First-principles data

| compound | symmetry | functional | volume [Å³ per atom] | expt. |
|---|---|---|---|---|
| Li5B4 | P-3m1 | r²SCAN | 12.6 | - |
| cubic BeIn6As4Se4 | F-43m | r2SCAN+rVV10 | 26.8 | - |
| orthorhombic RbKPt | Pnma | r2SCAN+rVV10 | 32.7 | - |
| rhombohedral K12WO6 | R-3 | r²SCAN | 36.4 | - |
| orthorhombic SiPS | Pnna | r²SCAN | 22.3 | - |
| cubic Rb2Pd | Fm-3m | r²SCAN | 44.2 | - |
| rhombohedral CuTi3S6 | R-3 | HSE | 17.8 | - |
| orthorhombic Zn2Ga3N4 | Amm2 | r²SCAN | 14.3 | - |
| La3Mg2N4 | R-3m | GGA-PBEsol | 15.9 | - |
| orthorhombic InSi2P | Pnnm | r2SCAN+rVV10 | 22.5 | - |
| tetragonal Ba2InVO6 | P4mm | r2SCAN+rVV10 | 13.6 | - |
| InPb4Bi | Amm2 | r²SCAN | 30.6 | - |
| tetragonal MgCd2Sb2 | P42/nmc | r2SCAN+rVV10 | 29.9 | - |
| orthorhombic HgAsP | Pna21 | r²SCAN | 25.1 | - |
| monoclinic CaFeO3 | P21/m | r²SCAN | 10.6 | - |
| monoclinic Ag2CuO4 | Pc | r2SCAN+U | 12.1 | - |
| Lu3GeS2 | C2/c | r²SCAN | 20.9 | - |
| tetragonal HfTa5Al2 | P-4m2 | r²SCAN | 17.8 | - |
| rhombohedral Pb2FeNbO6 | R3 | r2SCAN+U | 13.0 | - |
| tetragonal CoBe2Si3 | I4cm | r²SCAN | 11.8 | - |
| rhombohedral CaAgI3 | R-3 | r²SCAN | 39.0 | - |
| monoclinic HfNbONS2 | P21 | r2SCAN+rVV10 | 14.7 | - |
| rhombohedral HfTaMn3Co5Sb5 | R3m | r²SCAN | 17.2 | - |
| KZnAs | P-6m2 | r2SCAN+rVV10 | 25.9 | KZnAs (P63/mmc): volume 26.43 Å³/atom (diffraction) |